According to r2SCAN meta-GGA, a sheet of MoSeTe (space group P63mc) (3 layers) has a calculated lowest direct bandgap of 0.256 eV. According to HSE06@PBE, a neutral Zn antisite on the Hg site in mercury zinc telluride (Hg2ZnTe3) (space group C2) (cell size N_atoms = 24) has a calculated maximum gap around the Fermi energy of 0.860 eV and a calculated gap between the highest occupied and lowest unoccupied levels of 0.860 eV. According to DFT (PBEsol), TaV2Co6Ni3 intermetallic (space group R-3m) has a volume of 11 Å3/atom. At the DFT (PBEsol) level, lonsdaleite (carbon) (space group P63/mmc) shows a unit-cell parameter a of 2.499 angstrom and a length of lattice vector c of 4.160 angstrom. In experiments on it, a = 2.518, c = 4.178 Å (polycrystal, XRD). At the DFT-LDA level, SnSiO4 (space group Cmmm) shows a highest phonon frequency at q = 0 for the cell used in the calculation of 842.9 cm^-1. At the r2SCAN meta-GGA level, the (010) surface of Ni2GeSi (space group Pmc21) (16.9 Å film) shows a density of states N(E) averaged over approximately E_F ± 0.2 eV of 0.406 states/eV per atom. According to r2SCAN meta-GGA, the (110) facet of NbP (niobium phosphide) (space group I41md) (slab thickness = 7.1 Å) (remark: doubtful: it includes the strain energy of another functional's geometry) has a surface energy γ of 2.3 J/m². According to DFT (PBE), the (010) facet of tungsten molybdenum oxide (WMoO4) (space group Cmmm) (slab thickness = 10.5 Å) has a vacuum work function of 5.2 eV. According to r2SCAN meta-GGA, neutral interstitial H in KNbO3 (potassium niobate) (space group Amm2) (cell size N_atoms = 30) has a max. displacement of host atoms of 0.286 angstrom. According to DFT (PBE), NbSi2C3 (space group Cmc21) has a density of 4.466 g/cm3, a mean distance to the closest neighbouring atom of 1.916 angstrom, a unit-cell parameter a of 9.942 angstrom, a unit cell dimension b of 5.689 angstrom, a length of lattice vector c of 4.868 angstrom and a mean bond length at the Si site for 4-fold coordination of 1.881 angstrom. At the DFT (PBEsol) level, bismuth ruthenium scandium oxide (Bi2RuScO6) (space group R3) shows a unit-cell parameter a of 5.686 angstrom and a length of lattice vector c of 13.65 angstrom. According to r2SCAN meta-GGA, TiTaGe2Si2 (space group C2) has an enthalpy of formation of -0.4 eV atom⁻¹. At the DFT-LDA level, a sheet of 2H-PbI2 (space group P-3m1) (1 layer) shows an electron effective mass m* of 0.25 m_0. According to PBE+D3(BJ), a neutral Cd vacancy in wurtzite CdSe (space group P63mc) (36-atom cell, Cd-rich) (remark: doubtful: it includes the strain energy of another functional's geometry) has a ΔE_f of 3.1 eV. According to MACE-MPA-0 (machine-learned potential), neutral interstitial N in hafnium titanium carbide (HfTiC2) (space group R-3m) (28-atom cell, μ_i = μ_i(pure element)) has a ΔE_f of 2.3 eV. According to DFT (PBEsol), Heusler FeCo2Ge (space group Fm-3m) (remark: doubtful) has a density of states N(E) averaged over approximately E_F ± 0.4 eV of 0.779 states/eV per atom and a spin polarisation in the vicinity of the Fermi level of -47.19 %.